Simulation summary

[r2SCAN] Rh3CuAl2 [P-3m1, trigonal]: net spin moment = 0.00 μ_B/atom
[RPA, on RPBE's structures] alpha-Ti [P63/mmc], (0001) surface, sites: 2: E_ads^RPA(CO) = -3.07 eV
[r2SCAN] Sr3Ga4 [Immm, orthorhombic]: shear modulus = 24 GPa, Young's modulus = 59 GPa
[r2SCAN] Ti3MoIr2 [P-3m1], (11-20) surface: work function = 4.59 eV
[r2SCAN+rVV10] Cu2MnTe3 [Pmmn, orthorhombic]: interlayer sliding barrier = 7.85 meV/Å^2, energy barrier for interlayer sliding at the more resistant gap if two exist = 7.85 meV/Å^2
[PET-MAD] Cs2Mg3SnP4 [Ibam, orthorhombic], temperature: 1200: thermal expansion anisotropy (α_max − α_min along the cell axes) from 300 K to 1200 K in MD with a universal potential = 13.3 10⁻⁶/K
[HSE06] calciotantite (CaTa4O11): calculated energy band gap = 5.15 eV; vs measured: band gap 4.5 eV (optical transmission)
[PBEsol] NbW4Si10 [I4/mmm, tetragonal]: bulk modulus = 223 GPa
[HSE06] Na2AsS3 [C2/m, monoclinic]: calculated minimum direct band gap = 3.32 eV, calculated Eg (with SOC) = 3.08 eV, crystallographic density Dx = 2.46 g/cm^3, signed distance to the hull of all other phases (positive above) = 9 meV/atom
[r2SCAN] Hf2Sb3Te [Pnnm, orthorhombic]: shear modulus = 41 GPa, Young's modulus = 106 GPa
[r2SCAN+rVV10] CeAuGa3 [I4mm, tetragonal] (remark: the magnetic order is undecided): largest atom-resolved magnetic moment = 0.98 Bohr magnetons, spontaneous magnetization = 0.00 T, absolute spin polarisation at the Fermi level = 0.00 %, min(E_non-FM) − EFM = -1 meV per magnetic atom
[r2SCAN+U+rVV10] calcite-type iron borate: formation energy = -2.20 eV per atom